Crystal & Space group & Theory & Result & experiment \\
\hline
lead(II) oxide (PbO) & Aem2 & r2SCAN+rVV10 shifted to the HSE06 gap & zero-frequency electronic refractive index 2.56; optical dielectric constant 6.54; refractive index at a wavelength of 589 nm 2.77; long-wavelength birefringence 0.157; birefringence (λ = 589 nm) 0.247; Abbe value 8.3 & PbO (litharge, P4/nmm): refractive index = 2.65; PbO (massicot, Pbcm): size of the birefringence = 0.2 (at 671 nm, greatest minus least index, Li light) \\
Cs3KI4 & Cmmm & r2SCAN+rVV10 shifted to the HSE06 gap & zero-frequency electronic refractive index 1.70; optical dielectric constant 2.90; refractive index at a wavelength of 589 nm 1.74; long-wavelength birefringence 0.002; birefringence (λ = 589 nm) 0.002; Abbe value 27 & - \\
BiHP$_{4}$O$_{12}$ & #2 & r2SCAN shifted to the HSE06 gap+SOC & zero-frequency electronic refractive index 1.69; optical dielectric constant 2.87; refractive index at a wavelength of 589 nm 1.72; long-wavelength birefringence 0.042; birefringence (λ = 589 nm) 0.044; Abbe value 45 & - \\
Cl$_6$LiMoTl$_2$ & R$\bar{3}$m & r2SCAN+U+rVV10 shifted to the HSE06 gap & zero-frequency electronic refractive index 2.06; optical dielectric constant 4.25; refractive index at a wavelength of 589 nm 2.13; long-wavelength birefringence 0.013; birefringence (λ = 589 nm) 0.016; Abbe value 20 & - \\
ferroelectric lithium niobate & - & r2SCAN shifted to the HSE06 gap & zero-frequency electronic refractive index 2.17; optical dielectric constant 4.69; refractive index at a wavelength of 589 nm 2.23; long-wavelength birefringence 0.097; birefringence (λ = 589 nm) 0.106; Abbe value 26 & refractive index = 2.286 (trigonal, at 633 nm), electronic permittivity = 4.5 (single crystal, at 1060 nm, square of refractive index at 1.06 um), size of the birefringence = 0.0898 (single crystal, at 650 nm) \\
C$_8$H$_{12}$O$_2$ & P2$_1$/c & r2SCAN+rVV10 shifted to the HSE06 gap & zero-frequency electronic refractive index 1.63; optical dielectric constant 2.64; refractive index at a wavelength of 589 nm 1.64; long-wavelength birefringence 0.026; birefringence (λ = 589 nm) 0.027; Abbe value 76 & - \\
Fe$_2$O$_8$OsSc & Cmmm & r2SCAN+U shifted to the HSE06 gap & zero-frequency electronic refractive index 3.04; optical dielectric constant 9.25; refractive index at a wavelength of 589 nm 3.30; long-wavelength birefringence 0.491; birefringence (λ = 589 nm) 0.215; photon energy hν at the 1 per micron onset of direct absorption 1.44 eV & - \\
Cs3BaSr2Br9 & P-3m1 & r2SCAN+rVV10 shifted to the HSE06 gap & zero-frequency electronic refractive index 1.66; optical dielectric constant 2.75; refractive index at a wavelength of 589 nm 1.69; long-wavelength birefringence 0.008; birefringence (λ = 589 nm) 0.009; Abbe value 35 & - \\
Br$_6$NaSrY & P$\bar{3}$1c & r2SCAN+rVV10 shifted to the HSE06 gap & zero-frequency electronic refractive index 1.77; optical dielectric constant 3.15; refractive index at a wavelength of 589 nm 1.81; long-wavelength birefringence 0.017; birefringence (λ = 589 nm) 0.018; Abbe value 31 & - \\
CsKSSe$_2$Si & C2/m & r2SCAN+rVV10 shifted to the HSE06 gap & zero-frequency electronic refractive index 1.98; optical dielectric constant 3.92; refractive index at a wavelength of 589 nm 2.05; long-wavelength birefringence 0.140; birefringence (λ = 589 nm) 0.172; Abbe value 20 & - \\
BaCeCl$_6$Li & P$\bar{3}$1c & r2SCAN+U shifted to the HSE06 gap & zero-frequency electronic refractive index 1.60; optical dielectric constant 2.57; refractive index at a wavelength of 589 nm 1.62; long-wavelength birefringence 0.011; birefringence (λ = 589 nm) 0.012; Abbe value 60 & - \\
CsPmCdTe3 & Cmcm & r2SCAN+rVV10 shifted to the HSE06 gap & zero-frequency electronic refractive index 2.55; optical dielectric constant 6.48; refractive index at a wavelength of 589 nm 2.86; long-wavelength birefringence 0.153; birefringence (λ = 589 nm) 0.308; photon energy hν at the 1 per micron onset of direct absorption 2.29 eV & - \\
Ho2CrS4 & Pca21 & r2SCAN shifted to the HSE06 gap & zero-frequency electronic refractive index 2.77; optical dielectric constant 7.65; refractive index at a wavelength of 589 nm 2.83; long-wavelength birefringence 0.341; birefringence (λ = 589 nm) 1.551; photon energy hν at the 1 per micron onset of direct absorption 1.53 eV & - \\
BrKS$_6$ & P$\bar{1}$ & r2SCAN+rVV10 shifted to the HSE06 gap & zero-frequency electronic refractive index 2.07; optical dielectric constant 4.30; refractive index at a wavelength of 589 nm 2.18; long-wavelength birefringence 0.510; birefringence (λ = 589 nm) 0.611; Abbe value 13 & - \\
Ce$_3$N$_8$PuSr$_4$ & R$\bar{3}$m & r2SCAN shifted to the HSE06 gap & zero-frequency electronic refractive index 2.81; optical dielectric constant 7.91; refractive index at a wavelength of 589 nm 3.22; long-wavelength birefringence 0.344; birefringence (λ = 589 nm) 0.607; photon energy hν at the 1 per micron onset of direct absorption 1.51 eV & - \\
Cs2SrGeBr6 & Fm-3m & r2SCAN+rVV10 shifted to the HSE06 gap & zero-frequency electronic refractive index 1.89; optical dielectric constant 3.56; refractive index at a wavelength of 589 nm 1.95; Abbe value 19; photon energy hν at the 1 per micron onset of direct absorption 4.04 eV; calculated onset–gap separation (E$_{onset}$ − E$_{gap}$) 0.01 eV & - \\
Bi$_3$O$_9$SbTi & P2$_1$ & r2SCAN shifted to the HSE06 gap & zero-frequency electronic refractive index 2.28; optical dielectric constant 5.18; refractive index at a wavelength of 589 nm 2.35; long-wavelength birefringence 0.034; birefringence (λ = 589 nm) 0.039; Abbe value 25 & - \\
F$_{12}$In$_3$KTl$_2$ & R$\bar{3}$m & r2SCAN shifted to the HSE06 gap & zero-frequency electronic refractive index 1.57; optical dielectric constant 2.46; refractive index at a wavelength of 589 nm 1.59; long-wavelength birefringence 0.037; birefringence (λ = 589 nm) 0.041; Abbe value 38 & - \\
ordered W$_{0.5}$Mo$_{0.5}$Se$_{1.5}$S$_{0.5}$ & P3m1 & r2SCAN shifted to the HSE06 gap+SOC & zero-frequency electronic refractive index 3.52; optical dielectric constant 12.4; refractive index at a wavelength of 589 nm 4.37; long-wavelength birefringence 0.745; birefringence (λ = 589 nm) 1.496; photon energy hν at the 1 per micron onset of direct absorption 1.65 eV & - \\
Cs$_2$F$_6$IrTl & Fm$\bar{3}$m & r2SCAN shifted to the HSE06 gap & zero-frequency electronic refractive index 1.68; optical dielectric constant 2.84; refractive index at a wavelength of 589 nm 1.71; Abbe value 41; photon energy hν at the 1 per micron onset of direct absorption 4.23 eV; calculated onset–gap separation (E$_{onset}$ − E$_{gap}$) 0.04 eV & - \\
Br$_6$CaLiU & P$\bar{3}$1c & r2SCAN+U shifted to the HSE06 gap & zero-frequency electronic refractive index 1.85; optical dielectric constant 3.43; refractive index at a wavelength of 589 nm 1.91; long-wavelength birefringence 0.017; birefringence (λ = 589 nm) 0.017; Abbe value 19 & - \\
NdPS$_4$ & I4$_1$/acd & r2SCAN shifted to the HSE06 gap & zero-frequency electronic refractive index 2.33; optical dielectric constant 5.42; refractive index at a wavelength of 589 nm 2.43; long-wavelength birefringence 0.039; birefringence (λ = 589 nm) 0.045; Abbe value 16 & - \\
aluminium phosphate (AlPO$_4$) & Ima2 & r2SCAN shifted to the HSE06 gap & zero-frequency electronic refractive index 1.39; optical dielectric constant 1.92; refractive index at a wavelength of 589 nm 1.39; long-wavelength birefringence 0.001; birefringence (λ = 589 nm) 0.001; Abbe value 86 & AlPO4 (P3221): electronic permittivity = 2.32 (in the basal plane, optical value quoted from Weber's handbook); AlPO4 (berlinite, P3121): refractive index = 1.524 (mean of ordinary and extraordinary indices, wavelength not clearly stated) \\
Cl$_8$Cs$_3$HgK$_3$ & R$\bar{3}$m & r2SCAN+rVV10 shifted to the HSE06 gap & zero-frequency electronic refractive index 1.60; optical dielectric constant 2.57; refractive index at a wavelength of 589 nm 1.63; long-wavelength birefringence 0.005; birefringence (λ = 589 nm) 0.005; Abbe value 35 & - \\
GaNa$_3$P$_4$Sr$_3$ & P6$_3$mc & r2SCAN+rVV10 shifted to the HSE06 gap & zero-frequency electronic refractive index 2.63; optical dielectric constant 6.89; refractive index at a wavelength of 589 nm 2.94; long-wavelength birefringence 0.031; birefringence (λ = 589 nm) 0.027; photon energy hν at the 1 per micron onset of direct absorption 1.62 eV & - \\
Br$_4$K$_2$O$_2$U & C2/m & r2SCAN+rVV10 shifted to the HSE06 gap & zero-frequency electronic refractive index 1.79; optical dielectric constant 3.21; refractive index at a wavelength of 589 nm 1.84; long-wavelength birefringence 0.087; birefringence (λ = 589 nm) 0.127; Abbe value 20 & - \\
Cs$_2$LaSe$_4$U & P2/m & r2SCAN+rVV10 shifted to the HSE06 gap & zero-frequency electronic refractive index 2.46; optical dielectric constant 6.04; refractive index at a wavelength of 589 nm 2.13; long-wavelength birefringence 0.358; birefringence (λ = 589 nm) 0.291; photon energy hν at the 1 per micron onset of direct absorption 0.99 eV & - \\
K2PtCl6-type cesium hexachlorotechnetate & - & r2SCAN+rVV10 shifted to the HSE06 gap & zero-frequency electronic refractive index 1.87; optical dielectric constant 3.48; refractive index at a wavelength of 589 nm 1.92; Abbe value 19; photon energy hν at the 1 per micron onset of direct absorption 3.50 eV; calculated onset–gap separation (E$_{onset}$ − E$_{gap}$) 0.24 eV & - \\
NaP$_2$S$_6$Sb & P2$_1$ & r2SCAN shifted to the HSE06 gap & zero-frequency electronic refractive index 2.46; optical dielectric constant 6.04; refractive index at a wavelength of 589 nm 2.63; long-wavelength birefringence 0.170; birefringence (λ = 589 nm) 0.208; Abbe value 11 & - \\
Fr$_3$MnO$_4$ & Imm2 & r2SCAN+U+rVV10 shifted to the HSE06 gap & zero-frequency electronic refractive index 1.86; optical dielectric constant 3.46; refractive index at a wavelength of 589 nm 1.90; long-wavelength birefringence 0.011; birefringence (λ = 589 nm) 0.012; Abbe value 26 & - \\
ordered In$_{0.5}$Ga$_{0.5}$N & Pmc2$_1$ & r2SCAN shifted to the HSE06 gap & zero-frequency electronic refractive index 2.43; optical dielectric constant 5.91; refractive index at a wavelength of 589 nm 2.62; long-wavelength birefringence 0.025; birefringence (λ = 589 nm) 0.106; photon energy hν at the 1 per micron onset of direct absorption 1.68 eV & - \\
AgTeO3 & P21/c & r2SCAN shifted to the HSE06 gap & zero-frequency electronic refractive index 2.08; optical dielectric constant 4.35; refractive index at a wavelength of 589 nm 2.17; long-wavelength birefringence 0.094; birefringence (λ = 589 nm) 0.118; Abbe value 17 & - \\